First-principles data

Formula	Space group	Case	measured	Method	Theoretical band gap [eV]
Ca₂Ag₃Au	R3̄m	at the lattice parameters of Ca₂Pd₃Au	-	HSE06	0.00
open-framework silicon (Si24)	Cmcm	ε_[010] = -0.8%, uniaxial	unstrained Si (Cmcm): band gap = 1.29 eV (powder, optical absorption edge)	GFN1-xTB (tight binding)	0.44
ordered AgIn₀.₅Ga₀.₅	P4/mmm	at the lattice parameters of Mg₂InGa	-	HSE06	0.00
CrNiP	P6̄2m	-	-	HSE06	0.00
SrMgS₂O₈	R3̄	(0001)-plane biaxial strain: +3%, cell clamped out of plane	-	HISS	8.92
SnSb₂As	Pmm2	-	-	HSE06	0.00
Ba₃AsBr₃	Pm3̄m	-	-	HSE06	1.60
YPd5Sb	P4/mmm	-	-	sX-LDA	0.00
w-aluminum nitride	-	ε_[0001] = -2%, uniaxial	unstrained AlN (wurtzite, P63mc): band gap = 6.23 eV	r2SCAN	4.90
ordered InTe₀.₂₅Se₀.₂₅S₀.₅	R3m	-	-	HSE06+D3(BJ)	0.94
AgZrZn₂	P4/mmm	-	-	vdW-DF-cx	0.00
Pd₂NiSn₄	R3̄m	-	-	HSE06	0.00